Crystal & Symmetry & System & Method & Formation energy from the elements [eV per atom] & experiment \\
\hline
Ga$_{12}$NiU$_4$ & Im$\bar{3}$m & - & r2SCAN meta-GGA & -0.43 & - \\
Cl$_3$CsLi$_2$ & I4/mmm & - & r²SCAN+rVV10 & -2.19 & - \\
LiSbSr & P$\bar{6}$m2 & - & r²SCAN+rVV10 & -1.03 & - \\
HgIn$_2$Sn$_2$ & P2$_1$/m & - & r²SCAN+rVV10 & 0.05 & - \\
BiF$_6$Tl$_3$ & R3 & - & r²SCAN+rVV10 & -2.17 & - \\
LiAg2CoF6 & Fm-3m & no spin & r²SCAN+U & -1.98 & - \\
Cs$_2$K$_8$O$_{20}$U$_5$ & C2/m & - & r2SCAN meta-GGA & -2.84 & - \\
RhTe2 & Pnnm & - & r2SCAN meta-GGA & -0.42 & - \\
Li8SiO6 & Cm & - & HSE06 hybrid DFT & -2.19 & - \\
GeP$_2$S & Pmn2$_1$ & - & r²SCAN+rVV10 & -0.12 & - \\
CsCuSe$_4$Sm$_2$ & Cmcm & - & r2SCAN meta-GGA & -1.76 & - \\
Ag$_2$Te & P2$_1$/c & - & HSE06 hybrid DFT & -0.17 & formation enthalpy = -37.3 kJ/mol, or -0.129 eV per atom \\